With r2SCAN, we obtain for orthorhombic Cu1 Hf1 Si1 in No. 62 a magnetic moment of 0.0 μB per atom.
With r²SCAN+rVV10, we obtain for triclinic Al1 Hg2 Li1 Mg2 S6 in No. 1 a calculated band gap of 2.1 eV.
Calculations on the (001) surface of KGdOF2 in Pnma with r2SCAN (remark: perhaps lowered by a distortion) yield a surface energy of 0.5 J/m².
Calculations on cubic F6 Sn1 Ti1 in No. 225 with HSE06 yield a calculated band gap of 3.9 eV.
With r2SCAN, we obtain for V<sub>Zn</sub>[0] in tetragonal As4 Hg1 Si2 Zn1 in No. 82 a change of the net moment by a vacancy of 0.00 μB.
With HSE06, we obtain for tetragonal O6 Sn2 Ti1 in No. 136 a formation energy of -2.2 eV per atom.
With r²SCAN+rVV10, we obtain for orthorhombic Ga1 In1 N2 in No. 33 a bulk modulus of 170 GPa.
Calculations on monoclinic As1 P1 Zr1 in No. 12 with r2SCAN yield a bulk modulus of 93 GPa.
With r²SCAN+D4, we obtain for hexagonal C6 Pr1 Si1 in No. 191 a volume of 12 Å³ per atom.
Calculations on hexagonal Ba1 O3 Sn1 in No. 194 with r2SCAN yield a bulk modulus of 117 GPa. Experiment gives Ba1 O3 Sn1 (cubic perovskite, Pm-3m) a bulk modulus of 178 GPa (powder, high-pressure x-ray diffraction).
Calculations on monoclinic Mg3 Se5 Sr2 in No. 12 with r²SCAN+rVV10 yield a density of 4.40 g/cm³, an energy above competing phases of 70 meV/atom and a cohesive energy of 4.05 eV/atom.
Calculations on the (211) face of orthorhombic Ga2 S3 Se1 Sr1 in No. 70 with r2SCAN yield a surface energy of 0.5 J/m².